formula & symmetry & system & method & remark & result & observed \\
\hline
cubic Mn2Y2O7 & Fd-3m & -1.5% uniaxial strain along [001] & PBEsol & - & magnetic moment 0.55 μB per atom & unstrained Mn2Y2O7 (Fd-3m): saturation moment per atom = 0.4818 μB (powder, 5 K, magnetization versus field) \\
tetragonal SnRuPb2O6 & P4/mmm & at 15 GPa & PBE & doubtful & magnetic moment 0.11 μB per atom & - \\
tetragonal Zn3Mg2O5 & I-4m2 & -0.75% uniaxial strain along [001] & PBEsol & - & lattice constant a 3.247 Å; lattice constant c 22.48 Å; density 4.550 g/cm³; mean distance to the nearest neighbour 1.972 Å; shortest distance from Zn to its first shell of neighbours 1.974 Å; longest distance from Zn to its first shell of neighbours 1.978 Å & - \\
tetragonal TaSbV2O10 & P4 & +1.6% biaxial strain in the (001) plane & RPBE & - & calculated band gap 1.40 eV & - \\
Cs2PbSnBr6 & P4/mmm & +3.6% uniaxial strain along [100], other dimensions held & PBE & - & energy relative to the unstrained cell 6.181 meV/atom; uniaxial stress, positive in tension 1.254 GPa & - \\
monoclinic ZrGeSiO6 & P2 & - & WC & doubtful: it includes the strain energy of another functional's geometry & formation energy -2.44 eV per atom & - \\
rock-salt strontium sulfide & Fm-3m & - & GW (G0W0 from PBE) & - & calculated smallest direct gap 4.495 eV & smallest direct gap = 4.83 eV (NaCl type, single crystal, 2 K, direct gap at X point) \\
monoclinic Mo5W3N8 & C2/m & +1% uniaxial strain along [001] & r2SCAN & - & longest distance from W to its first shell of neighbours 2.205 Å; mean transverse strain -0.231 % & - \\
trigonal Pt2Se3Te & P-3m1 & +1% biaxial strain in the (0001) plane & PBE+D3(BJ) & - & volume 20.9 Å³ per atom & - \\
Cd2PCl & - & free-standing 2D crystal, +0.8% uniaxial strain in its plane, at right angles to a shortest lattice vector & PBE+D3 & - & energy relative to the unstrained cell 0.254 meV/atom; uniaxial stress, positive in tension 0.250 N/m & - \\
hexagonal Sn2SbI & P-6m2 & - & PBEsol & doubtful: differences from other cells or methods may come from unequal k-meshes, smearings or other settings & elastic constant C44 22.98 GPa & - \\
hexagonal MoSnS4 & P-6m2 & -1% biaxial strain in the (0001) plane & LDA & without LO-TO splitting & highest zone-center phonon 440 cm⁻¹ & - \\
tetragonal ScAgTe2 & P-4m2 & at 1 GPa & MS2 & - & calculated band gap 1.48 eV & - \\
orthorhombic Al2In2AsSb3 & Pmm2 & - & HSE06 & - & calculated smallest direct gap 0.984 eV & - \\
Ruddlesden-Popper ZrSr2O4 & - & at 8 GPa & PBE & - & calculated smallest direct gap 3.373 eV & - \\
hexagonal close-packed zinc & - & +1% uniaxial strain along [0001] & PBE & - & calculated band gap 0.00 eV & unstrained Zn (P63/mmc): band gap = 0 eV (a metal, no gap) \\